Computed values

TaNb2W8 (C2/m) | PBEsol | volume: 16.1 Å3/atom
LiCrGe2O6 (No. 15) | PET-OMat-S (machine-learned potential) | volume: 11.7 Å3/atom; vs lab value: LiCrGe2O6 (P21/c): volume 10.79 Å³/atom (295 K, diffraction)
Rb2CuVS4 (No. 70) | PBEsol | volume: 25.8 Å3/atom; vs lab value: volume 26.55 Å³/atom (293 K, diffraction)
C14 Laves phase Mg2Eu | r2SCAN | volume: 29.2 Å3/atom; vs lab value: volume 30.59 Å³/atom (diffraction)
ordered Nb3Se0.5S0.5 (No. 200) | PBEsol | volume: 16.0 Å3/atom
CsH2N (No. 11) | HSE06 | volume: 18.8 Å3/atom
Ge10Sn3SiC2 (No. 8) | PET-MAD-S 1.6 (machine-learned potential) | volume: 21.4 Å3/atom
HfZrPd12In2 (No. 139) | HSE12 | volume: 15.9 Å3/atom